rutile SnO<sub>2</sub> (P4<sub>2</sub>/mnm) by PBE+D3 → atomic volume 12.7 A^3/atom; vs experimental value: volume 11.92 Å³/atom (diffraction)
beta-Mg<sub>3</sub>As<sub>2</sub> (P-3m1), -2% (10-10) biaxial strain by revTPSS → average electron effective mass 0.31 m₀
Be2PtRu (P4/mmm) by r2SCAN+rVV10 → lowest optical phonon frequency at Γ (imaginary shown as negative) 116.2 cm^-1
orthorhombic GaCoK<sub>2</sub>F<sub>7</sub> (Imma) by PBE+U → highest spin moment of any atom 2.810 μ_B